Simulation summary

PBEsol predicts that Hf3ZrO8 (P-4m2) ((100)-plane biaxial strain: -2.25%) (remark: without LO-TO splitting) has a highest Γ-point phonon frequency of 682 cm^-1. r2SCAN gives GeSi3O8 (C2/m) (remark: without LO-TO splitting) a highest Γ-point phonon frequency of 931 cm^-1. PBEsol gives Ta2AlB (P6_3/mmc) (remark: without LO-TO splitting) a highest Γ-point phonon frequency of 704 cm^-1. PBEsol predicts that RbBaBi (P6_3/mmc) (remark: without LO-TO splitting) has a highest Γ-point phonon frequency of 92 cm^-1. PET-OMat-S (machine-learned potential) gives Na2MnSnCl6 (R3) (same cell size and shape as Na2MnSnBr6) (remark: without LO-TO splitting) a highest Γ-point phonon frequency of 236 cm^-1. HSE06 predicts that NiPdAgIn (Pmmm) (remark: without LO-TO splitting) has a highest Γ-point phonon frequency of 203 cm^-1. r2SCAN predicts that β-HgS (under uniaxial strain of +1% in the [001] direction, other dimensions fixed) (remark: without LO-TO splitting) has a highest Γ-point phonon frequency of 156 cm^-1. In the lab, HgS (F-43m) shows a highest zone-centre phonon of 177 cm⁻¹ (film, optical spectra). PBEsol predicts that MgScPt (Cmcm) (-1.5% biaxial strain in the (001) plane) (remark: without LO-TO splitting) has a highest Γ-point phonon frequency of 376 cm^-1. HSE06 predicts that Pt2AuCu3 (P4/mmm) (remark: without LO-TO splitting) has a highest Γ-point phonon frequency of 207 cm^-1. optB88-vdW predicts that LaOBr (P4/nmm) (remark: without LO-TO splitting) has a highest Γ-point phonon frequency of 438 cm^-1. rVV10 predicts that ZrNb2WS8 (P3m1) (remark: without LO-TO splitting) has a highest Γ-point phonon frequency of 392 cm^-1. PBEsol gives Sr3SnSe4 (Cmmm) (remark: without LO-TO splitting) a highest Γ-point phonon frequency of 164 cm^-1. PBEsol gives La2CuAsS5 (Ima2) (on the lattice of La2CuSbS5) (remark: without LO-TO splitting) a highest Γ-point phonon frequency of 362 cm^-1. r2SCAN gives zincblende SiGe (uniaxial strain ε = +1.5% along [110]) (remark: without LO-TO splitting) a highest Γ-point phonon frequency of 414 cm^-1. In experiments on Si0.5Ge0.5 (diamond-type random alloy, Fd-3m), the highest zone-centre phonon is 490 cm⁻¹ (film, 300 K, Raman scattering). PBEsol gives Ni2CuAl3 (P-3m1) (on the lattice of Pd2CuAl3) (remark: without LO-TO splitting) a highest Γ-point phonon frequency of 268 cm^-1. SevenNet-0 (machine-learned potential) gives Cu3AsSe4 (P-43m) (at 0.5 GPa) (remark: without LO-TO splitting) a highest Γ-point phonon frequency of 181 cm^-1. BLYP gives HfSeH2 (R3m) ((0001)-plane biaxial strain: -0.75%) (remark: without LO-TO splitting) a highest Γ-point phonon frequency of 1354 cm^-1. PBEsol predicts that Ni7Al (I4/mmm) ((100)-plane biaxial strain: -1.5%) (remark: without LO-TO splitting) has a highest Γ-point phonon frequency of 355 cm^-1. PBEsol predicts that Zn2SSe (I-42d) (-0.5% biaxial strain in the (110) plane) (remark: without LO-TO splitting) has a highest Γ-point phonon frequency of 318 cm^-1. HSE06 predicts that Ta2WMo (Fm-3m) (remark: without LO-TO splitting) has a highest Γ-point phonon frequency of 226 cm^-1. PET-OMAD-S (machine-learned potential) gives Rh3Ag2Sb (P-3m1) (under biaxial strain of +2.4% in the (0001) plane, other dimensions fixed) (remark: without LO-TO splitting) a highest Γ-point phonon frequency of 208 cm^-1. PET-MAD-S 1.6 (machine-learned potential) gives ScGaF6 (R-3) (remark: without LO-TO splitting) a highest Γ-point phonon frequency of 639 cm^-1. HSE06 predicts that cubic perovskite BaMoO3 (under uniaxial strain of +1% in the [001] direction, other dimensions fixed) (remark: without LO-TO splitting) has a highest Γ-point phonon frequency of 535 cm^-1. r2SCAN predicts that CaSnSeO6 (P312) (remark: without LO-TO splitting) has a highest Γ-point phonon frequency of 681 cm^-1. r2SCAN gives PdNi2Tl (P4/mmm) (remark: without LO-TO splitting) a highest Γ-point phonon frequency of 219 cm^-1. LDA predicts that Cd4SeTe3 (P4/mmm) (remark: without LO-TO splitting) has a highest Γ-point phonon frequency of 146 cm^-1. PET-OMAD-S (machine-learned potential) predicts that Li2MgSnSe3S (P1) (remark: without LO-TO splitting) has a highest Γ-point phonon frequency of 374 cm^-1. PBE0-1/3+SOC gives CsBrF2 (P6_3/mmc) (remark: without LO-TO splitting) a highest Γ-point phonon frequency of 511 cm^-1. PBEsol predicts that Zr4PtCu (I422) (remark: without LO-TO splitting) has a highest Γ-point phonon frequency of 243 cm^-1. PBEsol predicts that Cd3HgTe4 (R3m) (uniaxial strain ε = +2.25% along [1-100]) (remark: doubtful: differences from other cells or methods may come from unequal k-meshes, smearings or other settings; without LO-TO splitting) has a highest Γ-point phonon frequency of 153 cm^-1. SevenNet-l3i5 (machine-learned potential) gives MgBeZn2O4 (I-42m) (remark: without LO-TO splitting) a highest Γ-point phonon frequency of 637 cm^-1. SevenNet-0 (machine-learned potential) gives Hf2PtH2 (I4/mmm) (remark: without LO-TO splitting) a highest Γ-point phonon frequency of 779 cm^-1.